How well do first-principles methods describe Ca2FeO3Cl (P4/nmm)?

Volume
- calculated, r2SCAN+D3(BJ): 14.16 Å³/atom
- calculated, PBEsol: 13.91 Å³/atom
- calculated, rev-vdW-DF2: 14.13 Å³/atom
- calculated, PBE+D3(BJ): 14.12 Å³/atom
- calculated, r2SCAN+U: 14.42 Å³/atom
- calculated, PBE: 15.06 Å³/atom
- calculated, r2SCAN: 14.34 Å³/atom
- calculated, SevenNet-l3i5 (machine-learned potential): 15.05 Å³/atom
- calculated, r2SCAN+U+rVV10: 14.18 Å³/atom
- expt.: 14.44 Å³/atom (diffraction)

Band gap
- calculated, optB88-vdW: 0.00 eV
- calculated, LDA: 0.00 eV
- calculated, r2SCAN: 1.91 eV
- calculated, PBEsol: 0.00 eV
- calculated, rev-vdW-DF2: 0.00 eV
- calculated, r2SCAN+U+rVV10: 2.81 eV
- calculated, r2SCAN+U: 2.82 eV
- calculated, PBE: 1.02 eV
- calculated, SCAN: 0.00 eV
- calculated, r2SCAN+D3(BJ): 0.00 eV
- calculated, r2SCAN+rVV10: 0.00 eV
- calculated, HSE06: 3.87 eV
- calculated, PBE+D3(BJ): 0.00 eV
- expt.: 2.19 eV (ellipsometry)

Lattice constant c
- calculated, r2SCAN+D3(BJ): 13.55 Å
- calculated, PBE+D3(BJ): 13.66 Å
- calculated, r2SCAN: 13.71 Å
- expt.: 13.673 Å
- expt.: 13.65 Å (diffraction)

Néel temperature
- calculated, r2SCAN: 410 K
- expt.: 360 K (roughly, by Mössbauer spectroscopy, on a powder)

Lattice constant a
- calculated, r2SCAN: 3.836 Å
- calculated, r2SCAN+D3(BJ): 3.825 Å
- calculated, PBE+D3(BJ): 3.805 Å
- expt.: 3.839 Å
- expt.: 3.848 Å (diffraction)